Computed values

formula & symmetry & case & expt. & method & remark & calculated band gap [eV] \\
\hline
brookite titanium(IV) oxide & Pbca, no. 61 & (010) in-plane biaxial strain of +1.6% & unstrained TiO2 (brookite, Pbca): band gap 3.1 eV & PBE0 & - & 4.53 \\
AlB3N4 & Imm2, no. 44 & at 4 GPa & - & GFN1-xTB (tight binding) & - & 0.37 \\
Lu2YSc3O9 & P3m1 & -1.5% biaxial strain in the (0001) plane & - & AM05 & - & 3.41 \\
ilmenite cadmium metastannate & R-3, no. 148 & - & band gap 3.07 eV (ilmenite) & HSE06@PBE & - & 2.68 \\
Ni2AuAlSb2 & R3m, no. 160 & ε_biax = -3.6% in the (0001) plane, all other strains zero & - & DFT-PBEsol & - & 0.00 \\
GeSn5N8 & R-3m, no. 166 & - & - & rSCAN & - & 0.43 \\
InGa6AlN8 & Pm, no. 6 & - & - & DFT (LDA) & - & 1.49 \\
C & Fd-3m & +1% biaxial strain in the (001) plane, other dimensions held & unstrained C (diamond, Fd-3m): band gap 5.4 eV (300 K) & DFT (LDA) & - & 3.78 \\
WSnHfSe6 & P3m1, no. 156 & constrained to the VSnHfSe6 lattice & - & DFT (LDA) & - & 0.00 \\
molybdenum monophosphide & P63/mmc, no. 194 & (0001) in-plane biaxial strain of +2% & unstrained MoP (P-6m2): band gap 0 eV (a metal, no gap) & DFT-PBEsol & - & 0.00 \\
Fe2PtPdNi4 & Pmmm, no. 47 & (001) in-plane biaxial strain of -1% & - & DFT-PBEsol & - & 0.00 \\
Ba2ZrSnO6 & P4/mmm, no. 123 & at 5 GPa & BaZr0.5Sn0.5O3 (alloy, Pm-3m) at ambient pressure: band gap 4.2 eV (UV-vis diffuse reflectance at room temperature) & DFT-PBEsol & - & 2.61 \\
B2 LuIr & Pm-3m & +1% biaxial strain in the (001) plane, other dimensions held & - & WC & - & 0.00 \\
CdMg4S5 & R3m, no. 160 & - & - & PBE0 & - & 4.06 \\
1T-SnSe2 & P-3m1 & -1.5% biaxial strain in the (0001) plane & unstrained SnSe2 (1T layered hexagonal (trigonal), P-3m1): band gap 1.0 eV (optical absorption) & GW (G0W0@LDA) & - & 0.84 \\
chalcopyrite silver aluminum diselenide & - & (100) in-plane biaxial strain of -3% & unstrained AgAlSe2 (I-42d): band gap 2.7 eV (powder, diffuse reflectance) & DFT-PBE & - & 1.16 \\
Sr2ZrRuO6 & C2/m & - & - & DFT-PBEsol & - & 0.00 \\
Ti3PtSi4 & Pm, no. 6 & (010) in-plane biaxial strain of -0.75% & - & DFT-PBE & - & 0.00 \\
Nb3Sn & Pm-3m & - & Nb3Sn (A15, Pm-3n): band gap 0 eV (a metal, no gap) & DFT (LDA) & - & 0.00 \\
Ti2Si3C5 & R3m, no. 160 & ε_biax = +2.4% in the (0001) plane, all other strains zero & - & DFT-PBEsol & - & 1.02 \\
CrPd3Co2O6 & C2/m, no. 12 & (001) in-plane biaxial strain of +0.75% & - & DFT-PBEsol & - & 0.00 \\
SnZnS2 & R3m, no. 160 & constrained to the SnZnSe2 lattice & - & GLLB-SC & - & 2.06 \\
NbMoGa10 & R-3, no. 148 & - & - & DFT-PBEsol & - & 0.00 \\
TaRu2IrO8 & Imm2, no. 44 & at 10 GPa & - & SCAN & - & 0.00 \\
NaCl-type potassium bromide & - & - & band gap 7.3 eV (threshold of recombination-luminescence excitation) & DFT-PBEsol & - & 4.33 \\
InAlO3 & C2/m, no. 12 & - & - & DFT-PBEsol & - & 1.90 \\
Hf2ZrTiO8 & C222, no. 21 & (001) in-plane biaxial strain of +3.6% & - & DFT-PBE & - & 2.85 \\
CsRbSn2Cl6 & P4/mmm & - & - & DFT (LDA) & - & 0.24 \\
NaMoSO & R3m, no. 160 & ε_biax = +2% in the (0001) plane, all other strains zero & - & DFT-PBEsol & - & 0.00 \\
MgZnO2 & P3m1, no. 156 & - & Mg0.5Zn0.5O (alloy): band gap 4.5 eV (film, metastable solid solution) & HSE06@PBE & - & 3.30 \\
MgSnO2 & P4mm, no. 99 & at 6 GPa & - & PBEsol+D3 & - & 0.50 \\
Sc4AlN5 & Immm, no. 71 & (010) in-plane biaxial strain of +2.4% & - & DFT-PBEsol & doubtful: the gap is so narrow that the bands may be crossed or inverted & 0.09 \\